{"formula": "K2CsI2Br", "sg": "Immm", "xc": "PET-OMat-S (machine-learned potential)", "Voigt–Reuss–Hill shear modulus [GPa]": 5.40, "Young's modulus E in the Hill approximation [GPa]": 13.76, "νH": 0.275, "longitudinal acoustic velocity (polycrystalline average) [km/s]": 2.348, "polycrystalline transverse sound velocity [km/s]": 1.308, "Debye temperature ΘD from the average sound velocity [K]": 119.5}
{"formula": "AlWN3", "sg": "Ama2", "xc": "TASK", "electron effective mass [m_e]": 0.92}
{"formula": "K2ThCu2S4", "sg": "No. 12", "case": "+1.5% biaxial strain in the (100) plane, other dimensions held", "xc": "r2SCAN", "lowest Γ-point phonon frequency excluding acoustic modes (imaginary reported as negative) [cm^-1]": 67.28, "mean high-frequency relative permittivity": 5.239, "long-wavelength refractive index n∞ averaged over polarisation directions": 2.289}
{"formula": "NiAs-type SnCu", "xc": "LDA", "density of states within about 0.2 eV of the Fermi energy [states/eV per atom]": 0.319, "avg. Fermi velocity vF [10⁵ m/s]": 11.81}
{"formula": "zinc blende AlAs", "sg": "No. 216", "case": "+1% biaxial strain in the (111) plane", "experimental value": "unstrained AlAs (F-43m): volume 22.67 Å³/atom (diffraction)", "xc": "PBEsol", "mean atomic volume [Å^3/atom]": 23.3}
{"formula": "Ti2HfSb", "sg": "No. 123", "case": "on the lattice of Ti2NbSb", "xc": "rSCAN", "density of states within about 0.2 eV of the Fermi energy [states/eV per atom]": 1.020, "avg. Fermi velocity vF [10⁵ m/s]": 2.575}
{"formula": "Ru2RhNiAl4", "sg": "Pmm2", "case": "-2% uniaxial strain along [100]", "xc": "r2SCAN", "length of lattice vector a [Å]": 2.949, "unit cell dimension b [Å]": 4.158, "cell length c [Å]": 8.340, "calculated density [g/cm^3]": 7.660, "⟨dNN⟩ [Å]": 2.515, "shortest Rh–X distance (X in the first shell) [Å]": 2.499}
{"formula": "In4AlP4As", "sg": "No. 44", "xc": "PBEsol", "remark": "doubtful", "static relative permittivity": 13.8}
{"formula": "ZrCoGe2", "sg": "No. 129", "xc": "r2SCAN", "length of lattice vector a [Å]": 3.780, "cell length c [Å]": 8.959, "calculated density [g/cm^3]": 7.664, "⟨dNN⟩ [Å]": 2.542}
{"formula": "ScGaAlN3", "sg": "P3m1", "case": "+1.5% biaxial strain in the (0001) plane", "xc": "PET-MAD-S 1.6 (machine-learned potential)", "total energy per atom referenced to zero strain [meV per atom]": 7.833, "mean biaxial stress (tension positive) [GPa]": 8.471}
{"formula": "Sn2CGe", "sg": "No. 186", "case": "-2.4% biaxial strain in the (10-10) plane", "xc": "PBEsol", "mean atomic volume [Å^3/atom]": 21.1}
{"formula": "SrMoF6", "sg": "No. 149", "xc": "N12-SX", "computed energy gap [eV]": 2.21}
{"formula": "Ge2SSe2Te", "sg": "No. 156", "xc": "LDA", "computed energy gap [eV]": 0.00}
{"formula": "ErAlO3", "sg": "No. 167", "xc": "PBEsol", "enthalpy of formation [eV atom⁻¹]": -3.31}
{"formula": "AgCu2Sn", "sg": "No. 119", "xc": "PBEsol", "density of states within about 0.2 eV of the Fermi energy [states/eV per atom]": 0.275, "avg. Fermi velocity vF [10⁵ m/s]": 9.472, "Voigt–Reuss–Hill shear modulus [GPa]": 21.28, "Young's modulus E in the Hill approximation [GPa]": 60.19, "c11 [GPa]": 131.2, "c12 [GPa]": 122.5}
{"formula": "NaLi2P", "sg": "No. 225", "xc": "AM05", "computed energy gap [eV]": 1.36}